GGA-PBEsol predicts that MgNiF4(100) (Cmmm, no. 65) (6.6 Å thick film) has a conduction band minimum below the vacuum level of 6.63 eV.
GGA-PBE predicts that monoclinic Cr3S4 has a DOS near E_F (about ±0.2 eV) of 0.366 states/eV per atom, a near-E_F spin polarization of 16.55 % and a max. atomic spin moment m_s of 2.913 μB. When Cr3S4 (C2/m) is measured, the ordered moment is 2.3 μB (monoclinic, for Cr, neutron diffraction).
HSE06@PBE predicts that wurtzite carborundum(11-20) (7.7 Å slab, dangling bonds saturated with H) has a conduction band minimum below the vacuum level of 1.73 eV.
HSE06@PBE gives the (100) surface of Cd2SSe (Pmn21) (6.2 Å film) a conduction band minimum below the vacuum level of 3.69 eV.
HSE gives a neutral missing P atom (site 3 of 3) in InAl4P3As2 (Cm, no. 8) (simulation box of 30 atoms) (remark: doubtful) a total spin magnetic moment of the cell of 0.000 μB and a max. atomic spin moment m_s of 0.000 μB.
GGA-PBEsol gives ScInO3 (R32, no. 155) (remark: doubtful) a hole eff. mass (directional harmonic avg.) of 1.382 m_e.
GGA-PBEsol gives L12 Zr3Al(111) (7.6 Å thick film) (remark: doubtful: it includes the strain energy of another functional's geometry) a surface formation energy of 1.90 J/m2.
LDA (VWN) gives 2H-WSSe a computed lowest direct bandgap of 1.706 eV. Experiment gives WSSe (alloy, P63/mmc) an optical gap of 1.77 eV (1 layer, micro-photoluminescence peak).